Computed values

Task: estimate the DFT-PBE result for half-Heusler ThNiSn (compare: elements).
Answer: equilibrium volume V0 (GGA-PBE) 23.81 A^3/atom and formation energy (DFT-PBE) -0.687 eV atom⁻¹
In the lab, it shows a volume of 23.35 Å³/atom (diffraction).

Task: estimate the DFT-PBE result for orthorhombic Sr2ThO4 (Pbam) (compare: mixture).
Answer: equilibrium volume V0 (GGA-PBE) 17.35 A^3/atom and formation energy (DFT-PBE) -3.204 eV atom⁻¹

Q: What does DFT-PBE give for YAcPdSe2S (Cmcm) (compare: mixture)?
A: The equilibrium volume V0 (GGA-PBE) is 23.73 A^3/atom and the formation energy (DFT-PBE) is -1.725 eV atom⁻¹.

Q: What does DFT-PBE give for CrO2F2 (Fdd2) (compare: mixture)?
A: The equilibrium volume V0 (GGA-PBE) is 22.13 A^3/atom and the formation energy (DFT-PBE) is -1.989 eV atom⁻¹.
Experimentally, CrO2F2 (P21/c) has a volume of 12.49 Å³/atom (153 K, diffraction).

Task: estimate the DFT-PBE result for orthorhombic SrNi5Sb3 (Cmcm) (compare: mixture).
Answer: equilibrium volume V0 (GGA-PBE) 18.27 A^3/atom and formation energy (DFT-PBE) -0.350 eV atom⁻¹

Q: What does DFT-PBE give for monoclinic Zn(OH)2·2H2O (C2) (compare: mixture)?
A: The equilibrium volume V0 (GGA-PBE) is 8.56 A^3/atom and the formation energy (DFT-PBE) is -1.070 eV atom⁻¹.

Task: estimate the DFT-PBE result for tetragonal Li4SnS4 (lithium orthothiostannate) (I-4) (compare: structure).
Answer: equilibrium volume V0 (GGA-PBE) 22.06 A^3/atom and formation energy (DFT-PBE) -1.033 eV atom⁻¹

Q: What does DFT-PBE give for tetragonal RbCrF3 perovskite (I4/mcm) (compare: mixture)?
A: The equilibrium volume V0 (GGA-PBE) is 16.33 A^3/atom, the formation energy (DFT-PBE) is -2.481 eV atom⁻¹ and the max. atomic moment μ_max (PBE) is 3.02 μ_B.

Task: estimate the DFT-PBE result for hexagonal KGe3NbO9 (P-6c2) (compare: mixture).
Answer: equilibrium volume V0 (GGA-PBE) 16.08 A^3/atom and formation energy (DFT-PBE) -1.958 eV atom⁻¹

Task: estimate the DFT-PBE result for hexagonal Sc3B5C (P-62m) (compare: elements).
Answer: equilibrium volume V0 (GGA-PBE) 9.66 A^3/atom and formation energy (DFT-PBE) -0.793 eV atom⁻¹

Task: estimate the DFT-PBE result for cubic MnNiSn (F-43m) (compare: mixture).
Answer: equilibrium volume V0 (GGA-PBE) 17.06 A^3/atom, formation energy (DFT-PBE) -0.049 eV atom⁻¹ and max. atomic moment μ_max (PBE) 3.38 μ_B

Task: estimate the DFT-PBE result for orthorhombic KTaO3 (potassium tantalum oxide) (Ima2) (compare: structure).
Answer: equilibrium volume V0 (GGA-PBE) 15.99 A^3/atom and formation energy (DFT-PBE) -2.617 eV atom⁻¹
As measured, KTaO3 (Pm-3m) has a volume of 12.69 Å³/atom (298 K, diffraction). As measured, KTaO3 (perovskite, Pm-3m) has a formation enthalpy of -1408 kJ/mol (powder, calorimetry).

Task: estimate the DFT-PBE result for eta-W3Ni3C (compare: mixture).
Answer: equilibrium volume V0 (GGA-PBE) 12.15 A^3/atom and formation energy (DFT-PBE) -0.044 eV atom⁻¹

Task: estimate the DFT-PBE result for YCoGa5 (P4/mmm) (compare: unasked).
Answer: equilibrium volume V0 (GGA-PBE) 17.47 A^3/atom and formation energy (DFT-PBE) -0.464 eV atom⁻¹

Q: What does DFT-PBE give for Na2LiAlH6 (Fm-3m) (compare: elements)?
A: The equilibrium volume V0 (GGA-PBE) is 9.93 A^3/atom and the formation energy (DFT-PBE) is -0.219 eV atom⁻¹.

Task: estimate the DFT-PBE result for tetragonal BaMg2Sb2 (I4/mmm) (compare: structure).
Answer: equilibrium volume V0 (GGA-PBE) 31.13 A^3/atom and formation energy (DFT-PBE) -0.756 eV atom⁻¹
Experiment gives BaMg2Sb2 (P-3m1) a volume of 31.92 Å³/atom (diffraction).